Simulation summary

At the revPBE+SOC level, Al4PAs2Sb (P3m1) shows a hole mass (harmonic mean over directions) of 0.255 m_e.
According to DFT-PBE, Ti3SeS2 (P-6m2) (+1% uniaxial strain along [0001], other dimensions held) (remark: doubtful) has a density of states within about 0.2 eV of the Fermi level of 0.222 states/eV per atom.
According to DFT-PBE, Ti2VPtGe4 (Pm) (at 4 GPa) has a density of states within about 0.2 eV of the Fermi level of 0.548 states/eV per atom.
At the DFT-PBEsol level, Zn2STe (R3m) shows a bulk modulus of 60 GPa.
At the HSE06@PBE level, CaSnO3 (R-3) (at 3 GPa) shows a computed smallest direct gap of 5.148 eV.
At the DFT-PBE level, In4GaBi5 (R3m) (+2.25% biaxial strain in the (0001) plane) shows a strain normal to the (0001) plane of -1.610 %.
According to PET-MAD-S 1.6 (machine-learned potential), Pd2TeSeS2 (Pc) has a volume of 23.0 Å³ per atom.
At the optB88-vdW level, Ta2Co3Ag (R-3m) shows a density of states within about 0.2 eV of the Fermi level of 1.318 states/eV per atom.
At the DFT-PBEsol level, rhombohedral LaFeO3 (R-3c) (at 6 GPa) shows a net magnetic moment of 0.00 μB per atom. Experimentally, LaFeO3 (orthorhombic perovskite, Pnma) at ambient pressure has a saturation moment per atom of 0.0088 μB (single crystal, in a saturating field, weak ferromagnetic moment of canted antiferromagnet, bulk).
At the PET-MAD-S 1.6 (machine-learned potential) level, ScZn2Te3F (P-6m2) shows a shear modulus (Hill average) of 16.04 GPa, a Young's modulus (Hill average) of 44.63 GPa, an elastic constant C11 of 100.0 GPa, an elastic constant C12 of 65.40 GPa, an elastic constant C13 of 42.23 GPa and an elastic constant C33 of 116.7 GPa.
According to non-SCC DFTB (tight binding), SiC (P63/mmc) has an energy relative to the P63mc structure of 1116 meV/atom.
According to DFT (LDA), TaPdGe (P4/nmm) has a density of states within about 0.2 eV of the Fermi level of 0.659 states/eV per atom.
According to PET-OMat-S (machine-learned potential), NaAlSi (P4/nmm) has a lowest optical phonon at the zone centre (negative if imaginary) of 115.1 cm⁻¹.
According to DFT-PBEsol, Hf2TiNbN4 (Pmmm) (-1% biaxial strain in the (100) plane) has a lattice constant a of 3.131 Å, a lattice constant b of 4.361 Å, a lattice constant c of 6.188 Å, a density of 10.88 g/cm³, a mean distance to the nearest neighbour of 2.171 Å and a shortest distance from N to its first shell of neighbours of 2.154 Å.
According to DFT-PBEsol, MoFeNi (P3m1) has a resistivity times mean free path, ρλ (mean over directions) of 6.246 10⁻¹⁶ Ω m², a resistivity times mean free path, ρλ (in the basal plane) of 4.998 10⁻¹⁶ Ω m² and a resistivity times mean free path, ρλ (along c) of 12.48 10⁻¹⁶ Ω m².
At the rVV10 level, C (R-3m) (-1% uniaxial strain along [11-20]) shows an energy relative to the unstrained cell of 2.873 meV/atom and a uniaxial stress, positive in tension of -10.21 GPa.
At the DFT-PBE level, CuSO4 (F-43m) shows a net magnetic moment of 0.17 μB per atom.
According to PET-OMAD-S (machine-learned potential), In2AlP3 (P3m1) has a bulk modulus of 70 GPa.
According to DFT (LDA), 2H-WSe2 has a computed band gap of 0.82 eV. As measured, WSe2 (P63/mmc) has a band gap of 1.2 eV (n-type).
At the DFT-PBEsol level, Y3FeB7 (Cmcm) shows a volume of 11.1 Å³ per atom. Experiment gives it a volume of 11.59 Å³/atom (diffraction).
According to SevenNet-0 (machine-learned potential), CdMnS2 (I-42d) (remark: without LO-TO splitting) has a highest zone-center phonon frequency of 277 cm⁻¹.
According to DFT-PBE, SnSiO4 (P21) (+0.8% biaxial strain in the (100) plane) has a volume of 18.4 Å³ per atom.
According to optB88-vdW, HfZrBr8 (P2) (remark: doubtful) has a mean electron effective mass of 5.09 electron masses.
At the DFT-PBEsol level, BSb (F-43m) shows a volume of 18.4 Å³ per atom.